First-principles data

cubic molybdenum dinitride (MoN$_2$) (space group Fd$\bar{3}$m, #227) was studied in BLYP (remark: without LO-TO splitting), where its top zone-centre optical mode equals 1114 1/cm.
trigonal Sr$_2$CoZnO$_2$Se$_2$ (space group P3m1, #156) (uniaxial strain ε = -1% along [11$\bar{2}$0]) was studied in GGA-PBEsol (remark: not the ground state; doubtful: the k-mesh, or the interpolation on it, may be too coarse), where its net magnetic moment μ equals 0.37 μB/atom.
cubic Hf$_2$RuCu (space group Fm$\bar{3}$m, #225) (uniaxially strained by +1.6% along [110], zero transverse strain) was studied in MS-PBEl, where its N(E) within ~0.2 eV of E$_F$ equals 0.697 states/eV per atom and its ⟨v$_F$⟩ equals 3.719 10⁵ m/s.
tetragonal AuInTe$_2$ (space group I$\bar{4}$2d, #122) was studied in GGA-PBEsol (remark: without LO-TO splitting), where its top zone-centre optical mode equals 165 1/cm.
Within r²SCAN, Rb2MgCdF6 (space group Fm-3m) (+2.25% biaxial strain in the (001) plane, other dimensions held) is found to have a total (electronic + ionic) dielectric constant of 7.9.
Within M06-SX, tetragonal BeMg$_2$ZnS$_4$ (space group P$\bar{4}$2m, #111) is found to have a calculated bandgap of 4.49 eV.
Within rVV10, trigonal RuOF (space group P3m1, #156) is found to have an atomic volume of 12.3 Å3/atom.
Within r²SCAN+D3(BJ), 1T-VSe2 (space group P-3m1) (+2% uniaxial strain along [0001], other dimensions held) is found to have an average nearest-neighbour interatomic distance of 2.492 Å, a min. V–1NN distance of 2.492 Å and a maximum distance from V to its first-shell neighbors of 2.492 Å.
Within r²SCAN, Pt3Cu2 (space group R-3m) (at 16 GPa) (remark: doubtful: the average over energy may be far from the value at the Fermi level itself, and can even change the other way) is found to have a N(E) within ~0.2 eV of E$_F$ of 0.721 states/eV per atom.
trigonal HfZrS$_3$Te (space group P3m1, #156) was studied in HSE06+D3(BJ), where its wavenumber of the lowest-lying optical phonon at the Brillouin zone centre (negative if imaginary) equals 32.89 1/cm.
monoclinic lanthanum diselenide (LaSe$_2$) (space group C2/m, #12) was studied in HSE12, where its wavenumber of the lowest-lying optical phonon at the Brillouin zone centre (negative if imaginary) equals 56.77 1/cm.
RbK3N4F2 (space group Cm) (at 5 GPa) was studied in r²SCAN+SOC, where its atomic volume equals 16.7 Å3/atom.
Within PET-OMat-S (machine-learned potential), trigonal Cd$_3$Hg$_3$Se$_5$Te (space group P3m1, #156) (remark: without LO-TO splitting) is found to have a top zone-centre optical mode of 173 1/cm.
hexagonal Y$_2$AgAuTe (space group P$\bar{6}$m2, #187) (under 6 GPa pressure) was studied in HISS, where its N(E) within ~0.2 eV of E$_F$ equals 0.715 states/eV per atom.
AuCd-type NbPt was studied in r²SCAN, where its lattice parameter a equals 4.624 Å, its lattice constant b equals 2.789 Å, its unit-cell edge length c equals 5.032 Å, its density ρ equals 14.74 g/cm3, its average nearest-neighbour interatomic distance equals 2.789 Å and its min. Pt–1NN distance equals 2.789 Å.
tetragonal BaAg$_2$Br$_8$ (space group I422, #97) (uniaxial strain ε = +2% along [110]) was studied in SOGGA, where its wavenumber of the lowest-lying optical phonon at the Brillouin zone centre (negative if imaginary) equals 34.54 1/cm.
Within optB88-vdW, rhombohedral Ge$_3$Sn$_3$C$_2$ (space group R3m, #160) is found to have a calculated bandgap of 0.00 eV.
MgNi3Ag2 (space group P-3m1) was studied in r²SCAN, where its atomic volume equals 13.6 Å3/atom.
Within HSE, orthorhombic AsAlNP (space group P222$_1$, #17) (remark: doubtful: it includes the strain energy of another functional's geometry) is found to have a ΔE$_f$ of -0.03 eV atom⁻¹.
In4GaAs2Sb3 (space group R3m) was studied in HSE, where its calculated bandgap equals 0.00 eV.
Within rVV10, Sc2GeSb2Te7 (space group P-3m1) (+2% biaxial strain in the (0001) plane, other dimensions held) is found to have a calculated min. direct gap of 0.589 eV.
Within r²SCAN, tetragonal RhIn$_2$ (space group I4/mcm, #140) (remark: doubtful) is found to have a product of resistivity and electron mean free path in the ab plane of 9.298 10⁻¹⁶ Ω m², a ρλ along the c-axis of 21.34 10⁻¹⁶ Ω m², a Hill-averaged Poisson ratio of 0.305, a longitudinal wave speed c$_L$ in a polycrystal of 4.447 km s⁻¹, a polycrystalline shear wave velocity of 2.353 km s⁻¹ and a Debye temperature derived from elastic moduli of 283.2 K.
trigonal Mg$_3$Zn$_3$SeTe$_5$ (space group P3m1, #156) was studied in r²SCAN, where its ΔE$_f$ equals -0.82 eV atom⁻¹.
Mg2CdZn3Se6 (space group P3m1) was studied in r²SCAN, where its calculated min. direct gap equals 1.850 eV.
Within PET-OMAD-S (machine-learned potential), Al5N2P3 (space group R3m) (-0.8% uniaxial strain along [11-20]) (remark: without LO-TO splitting) is found to have a top zone-centre optical mode of 678 1/cm.
Within r²SCAN+rVV10, orthorhombic Ni$_2$SeO (space group Fmmm, #69) (remark: doubtful: the cell and its end members may not have kept one structure) is found to have a mixing energy relative to NiO and NiSe in the P42/mmc structure of 296.1 meV/atom.
In the lab, SrPd5 (P6/mmm) shows a volume of 18.37 Å³/atom (diffraction). hexagonal SrPd$_5$ (space group P6/mmm, #191) was studied in r²SCAN+rVV10+SOC, where its atomic volume equals 18.3 Å3/atom.
tetragonal ZnIn$_2$SnN$_4$ (space group I$\bar{4}$, #82) was studied in r²SCAN+rVV10 (remark: doubtful: the gap is so narrow that the bands may be crossed or inverted), where its calculated min. direct gap equals 0.075 eV.
rhombohedral Ag$_2$TlBiCl$_6$ (space group R3, #146) (ε$_{biax}$ = +1% in the (0001) plane) was studied in r²SCAN+SOC, where its atomic volume equals 28.5 Å3/atom.
Within GW (G0W0@r²SCAN), tetragonal SnSi$_2$ (space group I$\bar{4}$m2, #119) (ε$_{biax}$ = -2% in the (001) plane) is found to have a calculated bandgap of 0.67 eV.
Ta2WTiC4 (space group Cmmm) was studied in MACE-MPA-0 (machine-learned potential), where its K$_0$ equals 349 GPa.
Within HSE, tetragonal AuCoP (space group P4/nmm, #129) is found to have a calculated bandgap of 0.00 eV.